First-principles data

Formula  Space group  Case  Functional  Remark  Volume [Å³/atom]  measured
In3Ru  P42/mnm  under uniaxial strain of +0.8% in the [110] direction  r2SCAN meta-GGA  -  23  -
Co3IrSi4  R3  -  DFT (PBEsol)  -  11  -
BiSbAlS4Br  Cm  -  r2SCAN+D3(BJ)  -  23  -
scheelite VScO4  -  -1.5% biaxial strain parallel to (001)  HSE06 hybrid DFT  -  10  unstrained VScO4 (I41/amd): volume = 11.72 Å³/atom (diffraction)
Al3InN4  P3m1  -  PET-OMAD-S (machine-learned potential)  -  12  -
RhLa2  R-3m  -0.8% biaxial strain parallel to (0001)  DFT (PBEsol)  doubtful: it relaxed to a cell whose proportions differ from the given one's by over 8%  30  -
Ta3S2  I4/mmm  -  rVV10  -  18  Ta3S2 (Aem2): volume = 18.05 Å³/atom (diffraction)
Sr2HFCl2  P-4m2  -  HSE12  -  20  -
Ga4InSb5  R3m  P = 4.5 GPa  DFT (PBEsol)  -  28  -
Mg2ZnC3N6  C2/m  -  HSE06 hybrid DFT  -  11  -
In4NP2As  P-4m2  -  DFT-LDA  -  23  -
SnGe3Si6  I-4m2  -  r2SCAN+rVV10+SOC  -  22  -